Formula, Symmetry, Case, Theory, Remark, Result, expt.
Al3BP3As, "Pmm2, #25", "As-site Se, site fraction 1/4", r²SCAN, -, theoretical widest gap near the Fermi level 1.026 eV; theoretical gap between filled and empty levels 0.000 eV, -
CaY2ZrP4, P2/m, "neutral Y vacancy (site 2 of 2), 32-atom cell", HSE06, -, density of states within about 0.4 eV of the Fermi level 0.301 states/eV per atom, -
Bi5SbTe9, "Cm, #8", -, r2SCAN+D3(BJ), -, theoretical band gap 0.66 eV, -
M'-type GdTaO4, -, "Ta-site Sn, site fraction 1/4", r²SCAN, -, net spin moment of the cell 27 μB; largest spin moment on one atom 6.927 μB, -
K2NaAg3C6N6, P-31m, -, r²SCAN, -, lattice constant a 6.880 Å; lattice constant c 8.688 Å, "a = 7.051, c = 8.577 Å (diffraction)"
Mg4Ta3TiN8, "R-3m, #166", "neutral Ta-site vacancy, simulation box of 32 atoms", r²SCAN, -, density of states within about 0.4 eV of the Fermi level 0.158 states/eV per atom, -
SrPtH4, "Immm, #71", "neutral H-site vacancy, 36-atom cell, chemical potentials of the pure elements", GGA-PBEsol, -, formation energy 1.45 eV, -
Pt2Cu4Al9, R3, "Au substituting for Pt (site 2 of 2), 1 in 4", GGA-PBEsol, -, density of states within about 0.4 eV of the Fermi level 0.246 states/eV per atom, -
WC-type NbN, P-6m2, "Sc substituting for Nb, 1 in 18", OFR2, doubtful: it includes the strain energy of another functional's geometry, substitution energy 0.03 eV, -
TiCoNiZn, I-4m2, "(100) surface, 3.8 Å film", PET-OMat-S (machine-learned potential), -, surface energy 1.89 J/m2, -
HfSnTe4, "P3m1, #156", -, r2SCAN+D3(BJ), -, density of states within about 0.4 eV of the Fermi level 0.271 states/eV per atom, -
Zr5NbB4C, C2/m, -, MACE-MPA-0 (machine-learned potential), -, formation energy -0.49 eV/atom, -
NaLiH6Si4O12, "Cc, #9", -, GGA-PBEsol, -, electron effective mass 0.51 m_e, -
YTiNbIr2, I-4m2, "Au substituting for Ir, 1 in 10", r2SCAN+SOC, doubtful: it includes the strain energy of another functional's geometry, substitution energy 1.30 eV, -
ordered Mg0.5Cd0.5Te (11-20), "R3m, #160", 9.2 Å thin film, HSE06, -, mean distance to the nearest neighbour 2.762 Å; distance between the film's outermost nuclei 7.433 Å; shortest distance between two atoms 2.729 Å, -
LiSnBr3, "R3c, #161", "Sn-site Al, site fraction 1/8", HSE06, -, lattice constant a 7.365 Å; lattice constant c 19.80 Å; change in volume per atom 0.372 %, -
cubic LaAlO3, "Pm-3m, #221", -, AM05, doubtful, hole mass (harmonic mean over directions) 0.891 m_e, -
WHg2TlF6 (010), "Immm, #71", 7.8 Å thin film, rev-vdW-DF2, doubtful: it includes the strain energy of another functional's geometry, surface energy 0.15 J/m2, -
Ta2CoNi5Al4, I4/mmm, -, MACE-MPA-0 (machine-learned potential), -, bulk modulus 180 GPa, -
HfTaSe, "P4/nmm, #129", "Ta-site Mo, site fraction 1/8", r2SCAN+D3(BJ), -, density of states within about 0.4 eV of the Fermi level 0.489 states/eV per atom, -
Fe6AlSi5, "Immm, #71", -, GGA-PBEsol, -, density of states within about 0.4 eV of the Fermi level 0.376 states/eV per atom, -
Ba2SrZn2Ga2 (11-20), "R-3m, #166", 6.7 Å thin film, GGA-PBEsol, -, density of states within about 0.2 eV of the Fermi level 0.814 states/eV per atom, -
ZrRuNiIn, F-43m, "V substituting for Zr, 1 in 8", MACE-MPA-0 (machine-learned potential), -, substitution energy 1.20 eV, -
Ca2H3Br, "P-3m1, #164", -, sX-LDA, -, theoretical band gap 2.11 eV, -
Ba2Pt4AsP, "F222, #22", -, r²SCAN, -, volume 27.0 Å³/atom, -
ZrTa3C4, "Pmmm, #47", -, mBEEF, -, density of states within about 0.4 eV of the Fermi level 0.308 states/eV per atom, -
WSe3O12, "C2, #5", -, HSE06, doubtful: it includes the strain energy of another functional's geometry, energy of mixing from SeO3 and WO3 in the P6322 structure -13.15 meV/atom, -
312 MAX phase Hf3C2Sn, -, "neutral interstitial B atom, 36-atom cell, chemical potentials of the pure elements", HSE06, doubtful: it includes the strain energy of another functional's geometry, formation energy 3.08 eV, -
Ti5TaCo6 (010), "Cmmm, #65", 6.3 Å thin film, GGA-PBEsol, -, density of states within about 0.2 eV of the Fermi level 0.786 states/eV per atom; largest spin moment on one atom 0.000 μB, -
Ca2Pt3AlGe4, "P-4m2, #115", "neutral Ca-site vacancy, 30-atom cell, chemical potentials of the pure elements", PET-MAD-S 1.6 (machine-learned potential), -, formation energy 3.52 eV, -
YbZnPb, P63mc, "(10-10) surface, 4.1 Å film", GGA-PBEsol, -, work function 3.79 eV, -
CsI2Br (001), "Pnma, #62", 14.5 Å thin film, GGA-PBEsol, -, ionization potential 6.04 eV, -